{"formula": "Hf3 N4 Zr2", "sg": "No. 12", "xc": "r2SCAN, from the Fermi surface", "average plasma frequency ωp [eV]": 3.54}
{"formula": "3R-Ta2CS2", "sg": "No. 166", "xc": "r2SCAN, from the Fermi surface", "average plasma frequency ωp [eV]": 4.17}
{"formula": "Al2 Ca3 Ge2", "sg": "No. 71", "xc": "r2SCAN, from the Fermi surface", "average plasma frequency ωp [eV]": 2.61}
{"formula": "Al1 Pa1 Pt2", "sg": "No. 194", "xc": "r2SCAN, from the Fermi surface", "average plasma frequency ωp [eV]": 3.55}
{"formula": "In2 Sc3 Se6", "sg": "No. 12", "xc": "r2SCAN+rVV10, from the Fermi surface", "average plasma frequency ωp [eV]": 2.20}
{"formula": "A15 Nb3Sb", "xc": "r2SCAN, from the Fermi surface", "average plasma frequency ωp [eV]": 2.37}
{"formula": "In1 S2 Ta1", "sg": "No. 187", "xc": "r2SCAN, from the Fermi surface", "average plasma frequency ωp [eV]": 3.69}
{"formula": "Sb4 Sc5 Te1", "sg": "No. 71", "xc": "r2SCAN+rVV10, from the Fermi surface", "average plasma frequency ωp [eV]": 3.03}
{"formula": "Cs2Sb3Te6", "sg": "C2/m", "xc": "r2SCAN+rVV10, from the Fermi surface", "average plasma frequency ωp [eV]": 1.87}
{"formula": "Li2 Si1 Zn1", "sg": "No. 194", "xc": "r2SCAN, from the Fermi surface", "average plasma frequency ωp [eV]": 2.95}
{"formula": "L12 NbAl3", "xc": "r2SCAN+rVV10, from the Fermi surface", "average plasma frequency ωp [eV]": 5.76}
{"formula": "Ba2 Bi1 O6 Pb1", "sg": "No. 12", "xc": "r2SCAN, from the Fermi surface", "average plasma frequency ωp [eV]": 3.42}
{"formula": "Mg1 Pd4 Pt1", "sg": "No. 65", "xc": "r2SCAN, from the Fermi surface", "average plasma frequency ωp [eV]": 4.44}
{"formula": "B2 LiAl", "xc": "r2SCAN, from the Fermi surface", "average plasma frequency ωp [eV]": 7.66}
{"formula": "Ba4 Ga1 Sn3", "sg": "No. 25", "xc": "r2SCAN, from the Fermi surface", "average plasma frequency ωp [eV]": 1.75}
{"formula": "rock-salt HfN", "sg": "Fm-3m", "experimental value": "HfN (Fm-3m): plasma energy 8.09 eV (film, 295 K, Drude-Lorentz fit to published optical spectra)", "xc": "r2SCAN, from the Fermi surface", "average plasma frequency ωp [eV]": 9.35}
{"formula": "hexagonal MgB2", "experimental value": "plasma energy 6.3 eV (in the basal plane, 295 K, ellipsometry and reflectivity)", "xc": "r2SCAN+rVV10, from the Fermi surface", "average plasma frequency ωp [eV]": 7.15}
{"formula": "As3 Sn4", "sg": "No. 160", "xc": "r2SCAN+rVV10, from the Fermi surface", "average plasma frequency ωp [eV]": 4.23}
{"formula": "N2 Sc1 Ti2", "sg": "No. 71", "xc": "r2SCAN, from the Fermi surface", "average plasma frequency ωp [eV]": 3.96}
{"formula": "Ra2Ge", "sg": "Fm-3m", "xc": "r2SCAN, from the Fermi surface", "average plasma frequency ωp [eV]": 0.56}
{"formula": "In11 S16", "sg": "No. 115", "xc": "r2SCAN+rVV10, from the Fermi surface", "average plasma frequency ωp [eV]": 2.02}
{"formula": "Ti8N5", "sg": "P-4m2", "xc": "r2SCAN, from the Fermi surface", "average plasma frequency ωp [eV]": 2.83}
{"formula": "1T'-TaTe2", "sg": "C2/m", "experimental value": "plasma energy 2.83 eV (in the basal plane, 300 K, ab-plane reflectance)", "xc": "r2SCAN+rVV10, from the Fermi surface", "average plasma frequency ωp [eV]": 2.29}
{"formula": "Bi2 Hg1", "sg": "No. 164", "xc": "r2SCAN, from the Fermi surface", "average plasma frequency ωp [eV]": 3.71}